In2Pt3W (P4/mmm) | PET-OMat-S (machine-learned potential) | Voigt–Reuss–Hill shear modulus: 37.74 GPa | VRH-averaged elastic modulus E: 105.2 GPa | single-crystal elastic constant C11: 226.2 GPa | single-crystal elastic constant C12: 143.4 GPa | single-crystal elastic constant C13: 130.9 GPa | single-crystal elastic constant C33: 232.2 GPa
rhombohedral aluminium carbide, under biaxial strain of +1.5% in the (11-20) plane, other dimensions fixed | r²SCAN | average nearest-neighbor distance ⟨dNN⟩: 1.980 Å | shortest C–neighbor distance in the first coordination shell: 1.937 Å | distance from carbon to the furthest atom in its first coordination sphere: 2.208 Å
AsIn5N2P2 (R3m) | r²SCAN | enthalpy of formation: -0.07 eV atom⁻¹
BaCa2Mg (P4/mmm) | MACE-MPA-0 (machine-learned potential) | bulk modulus K: 17 GPa
MoRu2Ni (P-6m2) | WC | mean density of states in a window of roughly ±0.2 eV centred on EF: 1.332 states/eV per atom | ⟨vF⟩: 3.059 10⁵ m/s
CdSnSiO5 (C2/c) | MACE-MPA-0 (machine-learned potential) | wavenumber of the lowest-lying optical phonon at the Brillouin zone centre (negative if imaginary): 17.35 cm^-1
SSeTe2Zn4 (Cm), under uniaxial strain of +3% in the [010] direction | HSE06 | theoretical minimum direct band gap: 1.244 eV | E_strained − E_unstrained: 4.852 meV/atom | longitudinal stress in uniaxial tension (+) or compression (−): 2.025 GPa
rock-salt hafnium mononitride (Fm-3m), (111) in-plane biaxial strain of +2% | r²SCAN | mean density of states in a window of roughly ±0.2 eV centred on EF: 0.296 states/eV per atom | ⟨vF⟩: 10.95 10⁵ m/s | ħω_p (directional average): 9.074 eV | in-plane Drude plasma frequency: 9.076 eV | intraband plasma energy for polarisation parallel to the c axis: 9.072 eV | orientation-averaged ρλ product: 6.890 10⁻¹⁶ Ω m² [experimental value: HfN (Fm-3m): plasma energy 8.09 eV (film, 295 K, Drude-Lorentz fit to published optical spectra), plasma energy 7.3 eV (film, 295 K, Drude-Lorentz fit to published optical spectra)]